DFT results

BaRhAg2 in R-3m, No. 166 by DFT-PBEsol (remark: without LO-TO splitting) -> highest optical phonon frequency at Γ 193 cm⁻¹
RbKO2 in C2/c, No. 15, +2.25% strain applied along the [001] axis by DFT-r2SCAN -> volume per atom 20.6 Å³ per atom
Li2Tl2STe3 in C2, -1% biaxial strain in the (001) plane by DFT (LDA) -> computed min. direct gap 0.558 eV
AgCu2Al2 in P3m1, No. 156 by DFT-PBEsol -> compression modulus 118 GPa
Nb2AlSb3 in P-4m2, No. 115 by MACE-MPA-0 (machine-learned potential) -> volume per atom 20.5 Å³ per atom
AuAg in I41/amd, No. 141 by DFT-r2SCAN -> product of resistivity and electron mean free path in the ab plane 10.67 10⁻¹⁶ Ω m², out-of-plane (c-axis) ρλ product 8.573 10⁻¹⁶ Ω m²
wurtzite zinc telluride in P63mc, No. 186, +1.5% strain applied along the [0001] axis by DFT (LDA) -> computed band gap 1.26 eV; vs expt.: ZnTe (P63mc): band gap 2.3 eV (nanostructure, micro-photoluminescence of single nanowires at room temperature)
MoPt2-type VPt2 in Immm, -1% biaxial strain in the (001) plane by PET-MAD-S 1.6 (machine-learned potential) -> volume per atom 14.3 Å³ per atom; vs expt.: unstrained VPt2 (Immm): volume 14.39 Å³/atom (diffraction)
L12 PtNi3 in Pm-3m, No. 221, (110) in-plane biaxial strain of -1% by DFT-HSE06 (remark: doubtful: the cell isn't fully relaxed) -> computed band gap 0.00 eV
Cd3ZnSe4 in R3m, No. 160, under an applied pressure of 3 GPa by mBEEF -> computed band gap 1.39 eV
VMo in P4/nmm, No. 129, SL with (m, n) = (4, 4) by DFT-r2SCAN -> room-temperature resistivity 13.3 μΩ cm
CaFeO2 in P4/mmm, No. 123, same cell size and shape as CaCuO2 by optB88-vdW+U -> computed band gap 0.00 eV
Sr2CaSnTe2Se2 in P2/m, No. 10 by PET-MAD-S 1.6 (machine-learned potential) -> volume per atom 32.1 Å³ per atom
inverse perovskite Sc3InN by DFT (LDA) -> near-Fermi-level density of states (DOS, window half-width ≈ 0.2 eV) 0.476 states/eV per atom
Ga3AlN3Sb in Cm, No. 8, +2.4% (001) biaxial strain, out-of-plane dimension fixed by DFT-HSE06 (remark: doubtful) -> computed min. direct gap 0.602 eV
Rh2SnPb3 in Pn-3m, No. 224 by r²SCAN-L -> volume per atom 24.0 Å³ per atom
Mg2ZnHgS4 in P-42m, No. 111 by DFT-PBEsol -> elastic stiffness coefficient c13 54.34 GPa, elastic stiffness coefficient c33 75.97 GPa, elastic stiffness coefficient c44 28.49 GPa, Poisson's ratio (Voigt–Reuss–Hill average) 0.354, longitudinal acoustic velocity (polycrystalline average) 4.665 km s⁻¹, polycrystalline transverse sound velocity 2.216 km s⁻¹
Cr2MoRh6Pt3 in C2/m, No. 12 by GAM -> magnetization M 0.35 μB per atom
LaAuGa2Al4 in P4/mmm, No. 123 by DFT-HSE06 -> volume per atom 19.5 Å³ per atom
Ti2Rh in I4/mmm, No. 139, (100) in-plane biaxial strain of +0.5% by SCAN+rVV10 -> near-Fermi-level density of states (DOS, window half-width ≈ 0.2 eV) 0.423 states/eV per atom, average Fermi velocity 4.320 10⁵ m/s, E(ε) − E(0) 0.965 meV per atom, average in-plane stress (tensile positive) 1.753 GPa
MoPt3 in P4/mmm, No. 123 by optB88-vdW -> volume per atom 15.6 Å³ per atom
RbFeO6Cl in P312, No. 149 by PBE0 -> softest optical mode frequency at q = 0 (negative if unstable) 69.30 cm⁻¹
chromium phosphide (CrP) in Cmcm, No. 63 by DFT (LDA) (remark: doubtful: it includes the strain energy of another functional's geometry) -> E_f -0.40 eV/atom; vs expt.: CrP (Pnma): formation enthalpy -124 kJ/mol (give or take 0.044, at 298 K, by chemical transport)
InGa3Sb4 in Pmm2 by DFT-HSE06 -> m_h* (harmonic average over directions) 0.069 mₑ